Within DFT-HSE06, the (11-20) surface of LaScO3 (P-6m2) (11.9 Å film) is found to have a computed band gap of 1.97 eV. As measured, bulk LaScO3 (Pnma) has a band gap of 6.0 eV (onset of optical conductivity).
Within DFT-PBEsol, In10N2As3PSb4 (No. 6) is found to have a computed band gap of 0.00 eV.